We ran EAM (force field) on hexagonal close-packed Re (P = 5 GPa) and found that its V/N is 14.5 Å³ per atom. Measurements on Re (P63/mmc) at ambient pressure find a volume of 14.71 Å³/atom (diffraction).
We ran Tersoff (force field) on zinc-blende Si0.5Ge0.5 (+1.5% (001) biaxial strain) (remark: without LO-TO splitting) and found that its highest-frequency Γ mode without LO–TO splitting is 444 1/cm. As measured, Si0.5Ge0.5 (diamond-type random alloy, Fd-3m) has a highest zone-centre phonon of 490 cm⁻¹ (film, 300 K, Raman scattering).
When InAlNSb in Pm, No. 6 (+1.6% (001) biaxial strain) is calculated with optB88-vdW, the mean density of states in a window of roughly ±0.2 eV centred on EF is 0.280 states/eV per atom.
When GeSc2SeTe3 in Imm2, No. 44 is calculated with HSEsol, the calculated band gap Eg is 0.58 eV.